Calculated properties

When Ca2Ni2O5 [Pbam] is calculated with r2SCAN meta-GGA, the bulk modulus B is 137 GPa.
We ran r2SCAN meta-GGA on Li<sub>2</sub>LaInSe<sub>4</sub> [No. 121] and found that its calculated band gap E<sub>g</sub> is 1.95 eV.
When the (118) facet of ordered W<sub>0.8</sub>Mo<sub>0.2</sub> [No. 139] is calculated with r2SCAN meta-GGA, the WF is 4.14 eV.
We ran r2SCAN meta-GGA on La<sub>3</sub>Co [No. 62] and found that its net magnetization is 0.11 μB per atom.
When SiC [P42/mnm] is calculated with HSE06 hybrid DFT, the calculated E<sub>g</sub> (direct) is 3.83 eV. Measurements on SiC (cubic, F-43m) find a smallest direct gap of 6.0 eV (300 K).
When Ag<sub>2</sub>Te (silver telluride) [No. 1] is calculated with r2SCAN+rVV10, the net magnetization is 0.00 μB per atom.
We ran r2SCAN meta-GGA on InGa3N4 [Pmc21] and found that its net magnetization is 0.00 μB per atom.
We ran r2SCAN meta-GGA on ordered Ba<sub>0.2</sub>Sr<sub>0.8</sub>Sc<sub>2</sub>Zr<sub>2</sub>Sb<sub>2</sub>S [No. 87] and found that its net magnetization is 0.00 μB per atom.
When the (100) facet of Li<sub>3</sub>Ta<sub>8</sub>Ir<sub>8</sub>Al<sub>3</sub>Sn<sub>5</sub> [No. 8] is calculated with r2SCAN meta-GGA (remark: may be polar), the specific surface energy is 2.24 J m-2.
When Pd<sub>6</sub>Sn<sub>2</sub>Si [No. 189] is calculated with r2SCAN meta-GGA, the calculated band gap E<sub>g</sub> is 0.00 eV.
We ran r2SCAN meta-GGA on Ba<sub>2</sub>(O<sub>2</sub>)(OH)<sub>2</sub> [No. 12] and found that its volumetric mass density is 4.58 g/cm^3, its energy above the convex hull of competing phases is 79 meV atom⁻¹ and its cohesive energy of the solid is 4.43 eV/atom.
When CsBa<sub>24</sub>O<sub>24</sub> [No. 65] is calculated with r2SCAN+rVV10, the percentage area of the main crystallographic form in the equilibrium habit is 76 %, the Wulff shape flatness is 6.33, the elongation of the Wulff shape is 1.02 and the formation energy of a 5 nm nanoparticle is -2.618 eV/atom.
We ran r2SCAN meta-GGA on Rb<sub>2</sub>Ba<sub>3</sub>Mo<sub>3</sub>Re<sub>2</sub>O<sub>20</sub> [No. 88] and found that its net magnetization is 0.00 μB per atom.
When Hg<sub>3</sub>Cd<sub>4</sub>Se<sub>4</sub>S<sub>3</sub> [No. 119] is calculated with r2SCAN+rVV10, the G-modulus is 14 GPa and the Young's modulus E is 38 GPa.
When BaCaTe2 [P-3m1] is calculated with HSE06 hybrid DFT, the calculated band gap E<sub>g</sub> is 2.01 eV.
When CsAlTe<sub>2</sub> [No. 15] is calculated with r2SCAN meta-GGA, the bulk modulus B is 11 GPa.
We ran r2SCAN meta-GGA on Zr35WReAl17C18 [P3m1] and found that its volumetric mass density is 5.71 g/cm^3, its energy above the convex hull of competing phases is 88 meV atom⁻¹, its cohesive energy of the solid is 6.43 eV/atom and its density of states at the Fermi level is 0.36 per eV per atom.
When the (10-110) surface of La2Th3CN4 [R-3m] is calculated with r2SCAN meta-GGA (remark: on (1 0 −1 10), N next to Th, H to La, N and Th), the r2SCAN NH<sub>3</sub>* dissociation barrier is 0.35 eV and the r2SCAN saddle-point energy for NH<sub>3</sub> dissociation is -0.27 eV.
When orthorhombic tungsten phosphide is calculated with HSE06 hybrid DFT, the calculated band gap E<sub>g</sub> is 0.00 eV. In experiments on it, the band gap is 0 eV (a metal, no gap).
We ran r2SCANh on CsAgHfTe3 [Cmcm] and found that its calculated band gap E<sub>g</sub> is 0.55 eV.
We ran r2SCAN meta-GGA on Fe<sub>2</sub>NiSi<sub>3</sub> [No. 19] and found that its G-modulus is 128 GPa and its Young's modulus E is 313 GPa.
When Na<sub>4</sub>P<sub>2</sub>Se<sub>6</sub> [No. 12] is calculated with r2SCAN+rVV10, the volumetric mass density is 3.44 g/cm^3, the energy above the convex hull of competing phases is 7 meV atom⁻¹ and the cohesive energy of the solid is 3.16 eV/atom.
We ran r2SCAN meta-GGA on Ti<sub>12</sub>O<sub>23</sub>(O<sub>2</sub>) [No. 8] and found that its bulk modulus B is 188 GPa.
We ran HSE06 hybrid DFT on Pb2MgTeO6 [R3] and found that its calculated band gap E<sub>g</sub> is 3.97 eV.
When Na<sub>2</sub>BN [No. 44] is calculated with r2SCAN meta-GGA, the ΔH<sub>f</sub> is -0.35 eV/atom.
We ran r2SCAN meta-GGA on CdNiGe<sub>2</sub>O<sub>6</sub> [No. 15] and found that its bulk modulus B is 127 GPa.
We ran r2SCAN meta-GGA on BaCu<sub>2</sub>S<sub>2</sub> [No. 62] and found that its net magnetization is 0.00 μB per atom.
When Cu2MgSiTe4 [I-42m] is calculated with derived from a search for surface states (r2SCAN+rVV10), the surface-to-bulk band gap ratio (semilocal DFT) is 97 %.
When the (111) surface of Zn8Be8TiGe15N32 [P-4] is calculated with r2SCAN meta-GGA (remark: may be polar), the specific surface energy is 2.53 J m-2.
We ran r2SCAN+U on La<sub>10</sub>Zn<sub>6</sub>O<sub>21</sub> [No. 46] and found that its atomic volume is 14.0 Å³ per atom.
We ran r2SCAN+rVV10 on the (310) surface of K2AgBi [Cmcm] and found that its specific surface energy is 0.46 J m-2.
When CaCdF<sub>4</sub> [No. 164] is calculated with r2SCAN meta-GGA, the atomic volume is 13.2 Å³ per atom.